Computed values

Q: What does r²SCAN give for hexagonal LuCo3B2 in P6/mmm?
A: The P-wave velocity is 6.47 km/s, the transverse sound velocity is 3.82 km/s and the characteristic Debye temperature Θ is 576 K.
Experiment gives it a Debye temperature of 476 K (calorimetric, specific heat).

Task: estimate the LAK result for NbI5 in P-1.
Answer: formation energy per atom -0.50 eV per atom
As measured, NbI5 (phase not stated) has a formation enthalpy of -270.7 kJ/mol, or -0.46761 eV/atom (298 K).

Task: estimate the r2SCANh result for L12 ZrRh3.
Answer: mean atomic volume 15.0 Å³ per atom
Measurements on it find a volume of 14.68 Å³/atom (diffraction).

Task: estimate the r2SCAN+rVV10 result for cubic BaTiO3 in Pm-3m.
Answer: a-axis lattice constant 3.983 Å
Experiment gives BaTiO3 (Pm-3m) a = 3.996 Å (cubic perovskite).

Task: estimate the MS2 result for MnGeO3 in Pbca.
Answer: calculated bandgap energy 0.65 eV

Q: What does r²SCAN give for rhombohedral S in R-3?
A: The cohesion energy is 2.90 eV per atom.
In the lab, S (Fddd) shows a cohesive energy of 276.98 kJ/mol (atomisation enthalpy from standard state).

Q: What does r2SCAN+D4 give for monoclinic ZrS3 in P21/m?
A: The mean atomic volume is 21.1 Å³ per atom.

Q: What does optB86b-vdW give for mullite-type Bi2Fe4O9?
A: The a-axis lattice constant is 7.956 Å, the cell parameter along the b axis is 8.484 Å and the lattice parameter c is 5.965 Å.
As measured, Bi2Fe4O9 (Pbam) has a = 7.905, b = 8.428, c = 6.005 Å (diffraction, on the paper's own axes).

Q: What does rVV10 give for chalcopyrite CdGeP2 in I-42d?
A: The mean atomic volume is 23.4 Å³ per atom.
When it is measured, the volume is 22.15 Å³/atom (diffraction).

Task: estimate the optB88-vdW result for FeGa3 in P42/mnm.
Answer: calculated bandgap energy 0.49 eV

Task: estimate the HSE06+D3 result for tetragonal Fe2Ge3 in P-4c2.
Answer: spin moment per Fe atom 2.52 μ_B

Q: What does MS2 give for MnP-type PtGe in Pnma?
A: The formation energy per atom is -0.51 eV per atom.
Experiment gives PtGe (Pnma) a formation enthalpy of -90.79 kJ/mol, or -0.4705 eV/atom (direct synthesis calorimetry).

Task: estimate the r2SCAN+D4 result for rutile CoF2.
Answer: spin moment per Co atom 2.59 μ_B
As measured, it has an ordered moment of 2.57 μB (for Co, at a low temperature).

Q: What does BEEF-vdW give for perovskite SmCrO3 (remark: 4f moments left out)?
A: The spin moment per Cr atom is 2.33 μ_B.

Q: What does r2SCAN0 give for orthorhombic K3SbS4 in Cmc21?
A: The calculated bandgap energy is 4.47 eV.

Q: What does r2SCAN+U with independent particles and HSE06's gap, at 589 nm give for rutile MnF2 in P42/mnm (cell and ions relaxed in r2SCAN+U)?
A: The refractive index is 1.51 and the birefringence δ is 0.0221.
In the lab, it shows a refractive index of 1.476 (rutile, single crystal) and a size of the birefringence of 0.029 (at 632 nm).

Q: What does r2SCAN+D4 give for triclinic Ce6Si4S17 in P-1?
A: The spin moment per Ce atom is 1.00 μ_B.

Task: estimate the B3LYP result for orthorhombic BaTi4O9 in Pmmn.
Answer: calculated bandgap energy 4.67 eV
As measured, BaTi4O9 (Pmmn) has a band gap of 3.7 eV.

Q: What does PBE0 give for double perovskite Ba2YbTaO6?
A: The high-frequency relative permittivity is 4.09.

Task: estimate the AM05 result for Ti2SnC MAX phase in P63/mmc.
Answer: mean atomic volume 14.5 Å³ per atom

Q: What does LDA give for BaFe2Se3 in Pnma?
A: The mean atomic volume is 20.7 Å³ per atom.
Experiment gives it a volume of 24.50 Å³/atom (5 K, diffraction).

Q: What does revPBE give for filled skutterudite CeFe4P12 in Im-3?
A: The bulk modulus B0 is 154 GPa.
In the lab, it shows a bulk modulus of 162 GPa (filled skutterudite, high-pressure X-ray diffraction).

Q: What does r2SCANh give for InP?
A: The calculated minimum vertical gap between the valence and conduction bands is 1.52 eV.
In the lab, it shows a band gap of 1.35 eV (300 K).

Q: What does revPBE give for hexagonal Ce2O3?
A: The a-axis lattice constant is 3.857 Å and the lattice parameter c is 6.140 Å.
In the lab, it shows a = 3.9, c = 6.1 Å (hexagonal).